DFT results

NaZn₂GaTe₄ (I4̄2m, No. 121); r2SCAN+rVV10; bulk elastic modulus: 41 GPa
NaLi2AsO4 (Pmn21); r²SCAN; ΔE_f: -2.02 eV atom⁻¹
LuNiGa (Pnma, No. 62); r²SCAN; atomic volume: 16.8 Å^3/atom
Ba2MnS3 (Pnma); r²SCAN; atomic volume: 27.3 Å^3/atom; vs expt.: volume = 27.66 Å³/atom (293 K, diffraction)